Simulation summary

[WC] GaTa3C2 (P63/mmc): DOS within ~0.4 eV of E_F = 0.225 states/eV per atom
[DFT-PBEsol] Zr3PtPdNiAl3 (P-6): DOS within ~0.4 eV of E_F = 0.491 states/eV per atom
[DFT-r2SCAN] ZrTiPt10P2 (I4/mmm): DOS within ~0.4 eV of E_F = 0.463 states/eV per atom
[optB88-vdW] FeSr2O3Cl (P4/nmm), fixed Ca2FeO3Cl cell: DOS within ~0.4 eV of E_F = 0.384 states/eV per atom, spin polarization near E_F = -70.40 %, maximum local spin moment = 3.447 μB [observed: FeSr2O3Cl (P4/nmm): ordered moment 3.93 μB (for Fe, at 4 K, by neutron diffraction, on a powder)]
[OFR2] Co2Au9Mn (P4/mmm): DOS within ~0.4 eV of E_F = 0.710 states/eV per atom, spin polarization near E_F = -63.80 %, maximum local spin moment = 4.161 μB
[DFT-HSE06] Ni5Fe7 (Pmm2): DOS within ~0.4 eV of E_F = 0.346 states/eV per atom, spin polarization near E_F = -42.99 %, maximum local spin moment = 3.138 μB
[mBEEF] TlInSn2Bi2 (Cm) (remark: doubtful): DOS within ~0.4 eV of E_F = 0.463 states/eV per atom
[HSE12s] Al5CoRu5Nb (I-4m2), P = 9 GPa: DOS within ~0.4 eV of E_F = 0.307 states/eV per atom